HfBaSi3O9 (P-6c2, hexagonal), +1.6% biaxial strain in the (0001) plane | DFT-r2SCAN | calculated bandgap: 5.08 eV
BaSe (barium selenide) (Fm-3m, cubic), on the lattice of BaS | GW (G₀W₀@PBE) | calculated bandgap: 2.92 eV; vs measured: unstrained BaSe (NaCl type, Fm-3m): band gap = 3.42 eV (single crystal, 2 K, indirect, X conduction band to Gamma valence band)
NaAsF4 (R-3m) | SCAN | calculated bandgap: 4.22 eV
K3P (P63/mmc), on the lattice of K3As | HSE06@PBE | calculated bandgap: 0.69 eV
ordered LaCl1.5Br1.5 (Pm, monoclinic) | PBE0 | calculated bandgap: 5.74 eV
Sn2Cu3Ag2Pd (Pm, monoclinic) | DFT-r2SCAN | calculated bandgap: 0.00 eV
Sn2Ni2La (I4/mmm, tetragonal), at 2 GPa | DFT-PBEsol | calculated bandgap: 0.00 eV
Co2VTiSi2 (P2_1/m, monoclinic), +2% biaxial strain in the (001) plane, other dimensions held | DFT (LDA) | calculated bandgap: 0.00 eV
In3Ga2As5 (Cm), -3% biaxial strain in the (100) plane | DFT (LDA) | calculated bandgap: 0.00 eV
IrPd3Si4 (Pm), on the lattice of IrNi3Si4 | DFT (LDA) | calculated bandgap: 0.00 eV
In2SeS, sheet | DFT-PBEsol | calculated bandgap: 1.75 eV
ordered Ta0.25Nb0.75Se2 (P2/m, monoclinic), +1.5% uniaxial strain along [100] | DFT-r2SCAN | calculated bandgap: 0.00 eV
TiSc4N4P (Cm, monoclinic), -4.5% biaxial strain in the (100) plane | DFT (LDA) | calculated bandgap: 0.00 eV
CuPt-ordered GaP0.5As0.5, +2% biaxial strain in the (0001) plane | PBE0@PBE | calculated bandgap: 2.05 eV; vs measured: unstrained GaP0.5As0.5 (alloy, F-43m): band gap = 2.05 eV
Bi2MnTe4, free-standing 2D crystal | DFT-r2SCAN | calculated bandgap: 1.02 eV
gamma-zirconium monohydride (P4_2/mmc, tetragonal), at 12 GPa | DFT-PBE | calculated bandgap: 0.00 eV
Ga4PAs3 (Amm2) | PBE0@PBE | calculated bandgap: 2.25 eV; vs measured: Ga4PAs3 (alloy, F-43m): band gap = 1.72 eV (film, photoluminescence)
Sc2H3P3O9 (P6_3/m, hexagonal) | r2SCAN0 | calculated bandgap: 7.87 eV
SiO2 (P6222) | DFT (LDA) | calculated bandgap: 5.58 eV; vs measured: SiO2 (amorphous, fused silica): band gap = 9.0 eV (298 K)
zinc-blende ZnS (F-43m) | PBE+D3(BJ) | calculated bandgap: 2.17 eV; vs measured: band gap = 3.84 eV (β, zincblende)
Cd3SeTe2 (I-4m2, tetragonal), -3.6% uniaxial strain along [100] | HSE06@PBE | calculated bandgap: 1.13 eV
Pb5C4Ge (Imm2, orthorhombic) | DFT-r2SCAN | calculated bandgap: 0.00 eV
Ca2HfO4 (Pbam) | HSE06@PBE | calculated bandgap: 5.65 eV
ordered Ge0.25Si0.75C (Pmm2, orthorhombic), -3% biaxial strain in the (001) plane, other dimensions held | r2SCAN+rVV10 | calculated bandgap: 0.00 eV
Pt3MgCaO8 (R3m, rhombohedral) | HSE06@PBE | calculated bandgap: 3.25 eV
SnHfMg4Si2N8 (P1, triclinic) | HSEsol | calculated bandgap: 3.55 eV
Ca2In2O5 (Ima2), +0.5% biaxial strain in the (001) plane | HSE06@PBE | calculated bandgap: 2.22 eV
PbAg6O5 (I4mm, tetragonal), on the lattice of Na6PbO5 | WC | calculated bandgap: 0.00 eV
Pd3Ag3Sn2 (Pmm2), +3% biaxial strain in the (001) plane | DFT-PBE | calculated bandgap: 0.00 eV
ordered PbS0.5Se0.25Te0.25 (Pm, monoclinic), +2.25% biaxial strain in the (100) plane, other dimensions held | PBE0@PBE | calculated bandgap: 1.21 eV
cubic gallium(III) nitride, +2.25% uniaxial strain along [001], other dimensions held | PBE0@PBE | calculated bandgap: 3.18 eV; vs measured: unstrained GaN (zincblende, F-43m): band gap = 3.3 eV (0 K)
Fe2CoNi (P-6m2) | DFT-PBE | calculated bandgap: 0.00 eV